Simulation summary

Ir2Sc7S2 (Imm2) by DFT-r2SCAN => shear modulus 44 GPa, Young's modulus 115 GPa
La2AlTe (Cmcm) by r2SCAN+rVV10 => energy of formation -1.12 eV per atom
VMg2SbO6 (R3) by Boltzmann equation in r2SCAN+U => share of the lattice thermal conductivity that is tunnelling between modes at 300 K by the Boltzmann equation in r2SCAN+U 3.00 %, mean width of the phonons, as a share of their frequency, in r2SCAN+U at 300 K 1.1 %
IrZrGe (Pnma) by DFT-r2SCAN => root-mean-square Fermi velocity 3.08 10⁵ m/s, plasma frequency along a 2.58 eV, plasma frequency along b 2.73 eV, plasma frequency along c 3.43 eV
ScRh3B (Pm-3m) by DFT-r2SCAN => density 8.84 g/cm³, energy above competing phases -30 meV/atom, cohesive energy 6.11 eV/atom, states at Fermi level 0.68 per eV per atom
β-GaTe by derived from AMSET without the carriers' screening of phonons (r2SCAN's bands fitted to HSE06's, with spin-orbit coupling), and from the phonons' Boltzmann equation (r2SCAN+rVV10) => peak figure of merit with electrons at 300 K for the calculated lattice 0.0429
PdDy2BaO5 (P4/mbm) by DFT-HSE06 => volume 13.7 Å³ per atom [experimental value: volume = 13.93 Å³/atom (diffraction)]
Ga3Fe2Si (Fd-3m) by DFT-r2SCAN => net moment 0.00 μB per atom
NbLaSi (P4/nmm) by DFT-r2SCAN => phonon-limited resistivity at 300 K along the best direction 43.40 μΩ cm
Fe2Mn (Cmcm) by r2SCAN+DMFT at 600 K with a fixed double counting, paramagnetic, with an assumed rate for phonons => resistivity at 600 K by DMFT 90 μΩ cm, paramagnet's Seebeck coefficient at 600 K by DMFT -2 μV/K
CaCu5-type Cu5Sr, (20-21) face by DFT-r2SCAN => surface energy 1.12 J/m²
Zn3TeO6 (C2/c) by DFT-r2SCAN => shear modulus 55 GPa, Young's modulus 145 GPa
ZnIn2SiN4 (I-42m), (101) surface by DFT-r2SCAN => surface energy 1.99 J/m²
NaSb2Te4 (R-3m) by r2SCAN+rVV10 => density 5.82 g/cm³, energy above competing phases 36 meV/atom, cohesive energy 2.71 eV/atom, states at Fermi level 0.38 per eV per atom
Bi2Sr3O (Cmcm) by Meep, on r2SCAN+rVV10 => wire-grid extinction ratio at 193 nm 11.6 dB, wire-grid transmittance at 193 nm 24 %
In4SbS8 (Cm), (001) surface by DFT-PBEsol => surface energy 0.10 J/m²
Fe2CoSn3 (Cmmm), (010) surface by DFT-r2SCAN => surface energy 0.97 J/m²
L12 Ni3Ge (Pm-3m) by DFT-r2SCAN => shear modulus 99 GPa, Young's modulus 256 GPa
ilmenite-type BiNaO3, donors: 10, acceptors: 10, bias: 0.3 by Kwant, on bands from r2SCAN with spin-orbit coupling (remark: or less, for an indirect gap, without phonons) => peak forward tunnelling current -6 log₁₀ of A/cm²
inverse spinel Fe2NiO4 (Imma), (013) face by r2SCAN+U (remark: may be polar) => surface energy 1.68 J/m²
ordered Mg0.8Cd0.2Te (P3m1) by r2SCAN with independent particles and G0W0's gap => Abbe number 13.5, spread of the onset of absorption between polarisations 0.30 eV, electronic permittivity by independent particles 5.06, limiting solar efficiency of a film 30 nm thick 0.76 %, absorption coefficient at 589 nm 0.00 per μm
Fe3MnMg2 (P63/mmc), double counting: fixed, bands: r2scan, kelvin: 600, wavelength: 5000 by r2SCAN+DMFT at 600 K with a fixed double counting => paramagnet's gap in DMFT's optics 0.0 eV, reflectance at 5000 nm by DMFT 85 %, absorption coefficient at 5000 nm by DMFT 29.7 per μm, weight of the conductivity under 0.5 eV by DMFT, as a share of the bands' 76 %, solar absorptance of a flat surface by DMFT 36.1 %, daylight transmittance of a metal's 10 nm film by DMFT 23 %
MgSi23 (Pm-3n) by DFT-r2SCAN => net moment 0.00 μB per atom
Al2BiSb (I-42d) by r2SCAN+rVV10 => density 5.24 g/cm³, energy above competing phases 14 meV/atom, cohesive energy 3.31 eV/atom